Computed values

HSEsol gives zinc blende ZnTe (110) (13.1 Å thin film) an ionization potential of 5.80 eV. When the (110) surface of ZnTe (F-43m) is measured, the ionisation energy is 5.75 eV ((110) face). DFT-PBE predicts that carbon dioxide (0001) (space group P3₂21) (6.1 Å thin film) has an ionization potential of 9.19 eV.